rhombohedral BaTiO3 [R3m], +1.5% biaxial strain in the (0001) plane by PBEsol => volume 13.2 Å³ per atom; vs lab value: unstrained BaTiO3 (R3m): volume 12.84 Å³/atom (diffraction)